First-principles data

## Ba3SrMg2Si4O14 [Cm], uniaxial strain ε = +2% along [010]
HSE06 results
longest distance from Ba to its first shell of neighbours: 2.961 Å
mean transverse strain: -0.536 %

## CoPtSi2 [Pmc21]
HISS results
bulk modulus: 225 GPa

## Cr4Cu2CN [Pmm2], uniaxial strain ε = +1.5% along [001]
PBEsol results
remark: doubtful
lattice constant a: 2.701 Å
lattice constant b: 3.860 Å
lattice constant c: 7.857 Å
density: 7.320 g/cm³
mean distance to the nearest neighbour: 2.043 Å
shortest distance from C to its first shell of neighbours: 1.877 Å

## C4H4TlI3N2 [P-1]
r2SCAN+D3(BJ) results
calculated smallest direct gap: 2.189 eV

## SrAgAl [P-62m]
r2SCAN results
elastic constant C33: 92.39 GPa
elastic constant C44: 32.16 GPa
Poisson's ratio (Hill average): 0.284
longitudinal speed of sound in a polycrystal: 3.873 km/s
transverse speed of sound in a polycrystal: 2.126 km/s
elastic Debye temperature: 241.6 K

## SnTiBr6 [Fm-3m]
PBEsol results
onset of strong absorption (10 per μm): 1.902 eV
reflectance at 589 nm: 44.32 %
refractive index at 589 nm: 4.202
extinction coefficient at 589 nm: 1.768
refractive index at 193 nm: 1.400
extinction coefficient at 193 nm: 0.554

## Pb2ZnWO6 [Fm-3m]
CHGNet 0.3.0 (machine-learned potential) results
volume: 13.4 Å³ per atom

## PtPdCo6Si4 [Pm]
HSE06 results
density of states within about 0.4 eV of the Fermi level: 0.229 states/eV per atom
spin polarisation near the Fermi level: 6.77 %
largest spin moment on one atom: 1.872 μB

## In3GaAl2Sb6 [Pm]
GW (G₀W₀@HSE06) results
calculated band gap: 0.97 eV

## hexagonal WO3 [P6/mmm], +2% (11-20) biaxial strain, out-of-plane dimension fixed
HSE06 results
calculated band gap: 1.60 eV
experiment: WO3 (hexagonal, P6/mmm): optical gap = 3.17 eV (nanostructure, hydrothermal nanosheet film grown with 20% ethanol, UV-Vis Tauc plot)

## thortveitite-type In2Ge2O7, applied [001]–[010] shear of +1.5%
r2SCAN+D3(BJ) results
mean electron effective mass: 0.26 electron masses

## TaRh [Pnma]
PBEsol results
density of states within about 0.4 eV of the Fermi level: 0.759 states/eV per atom
energy relative to the Pmma structure: 50.17 meV/atom

## C6H8Br4Hg2N2 [P-1], constrained to the C6H8Cl4Hg2N2 lattice
HSE06+D3(BJ) results
calculated smallest direct gap: 3.604 eV
shear modulus (Hill average): 6.29 GPa
Young's modulus (Hill average): 17.07 GPa
Poisson's ratio (Hill average): 0.357

## RbNaPb2Sb2 [P3m1]
sX-LDA results
calculated band gap: 0.15 eV

## Sc4C3 [I-43d], (110) in-plane biaxial strain of -2.4%
PBEsol results
remark: doubtful: the gap is so narrow that the bands may be crossed or inverted
calculated band gap: 0.05 eV

## TbPdAl5 [P4/mmm]
r2SCAN results
lowest optical phonon at the zone centre (negative if imaginary): 129.3 cm⁻¹

## Hf4Te3Se5 [Pm]
PBEsol results
formation energy: -1.06 eV per atom

## TiZnAl [P63/mmc]
HSE12s results
remark: doubtful
density of states within about 0.2 eV of the Fermi level: 0.218 states/eV per atom

## Zr2Ru3NiSi2Ge [Amm2]
WC results
remark: doubtful: it includes the strain energy of another functional's geometry
formation energy: -0.64 eV per atom

## Ir7In [Fm-3m]
r2SCAN results
bulk modulus: 327 GPa

## BaZnGa2 [Cmcm]
MACE-MPA-0 (machine-learned potential) results
remark: without LO-TO splitting
highest zone-center phonon frequency: 186 cm⁻¹

## Tl2YBiS4 [P-1]
HSE06 results
remark: doubtful: it includes the strain energy of another functional's geometry
formation energy: -0.83 eV per atom

## C6Al2Cl10N2S4 [P-1], at p = 0.5 GPa
LDA results
calculated band gap: 0.76 eV

## β-AgBiSe2
PBEsol results
formation energy: -0.26 eV per atom
experiment: AgBiSe2 (P-3m1): formation enthalpy = -94.1 kJ/mol (298 K, EMF)

## Nb8Mn [I4/mmm]
HSE06 results
density of states within about 0.2 eV of the Fermi level: 0.933 states/eV per atom

## ScAu6Bi [P4/mmm]
AM05 results
calculated band gap: 0.00 eV

## Rb2NbCl6 [Fm-3m], constrained to the Rb2NbBr6 lattice
PET-MAD-S 1.6 (machine-learned potential) results
longitudinal speed of sound in a polycrystal: 1.860 km/s
transverse speed of sound in a polycrystal: 1.177 km/s
elastic Debye temperature: 120.2 K

## MnIr7 [I4/mmm]
PBEsol results
formation energy: -0.08 eV per atom

## AlGa [R-3m], (0001) in-plane biaxial strain of -1.5%
PBEsol results
remark: doubtful: the k-mesh, or the interpolation on it, may be too coarse; without LO-TO splitting
highest zone-center phonon frequency: 253 cm⁻¹

## CaTiPb2O6 [F-43m], constrained to the CaZrPb2O6 lattice
HSEsol+SOC results
calculated band gap: 2.67 eV

## Zr3NbTi2Ge4 [Amm2], (100) in-plane biaxial strain of +1.6%
r2SCAN results
lattice constant a: 3.676 Å
lattice constant b: 9.989 Å
lattice constant c: 9.920 Å
density: 6.864 g/cm³
mean distance to the nearest neighbour: 2.672 Å
shortest distance from Nb to its first shell of neighbours: 2.656 Å

## Cs2UO2Cl4 [C2/m]
SevenNet-0+D3(BJ) (machine-learned potential) results
volume: 29.5 Å³ per atom
experiment: volume = 29.24 Å³/atom (diffraction)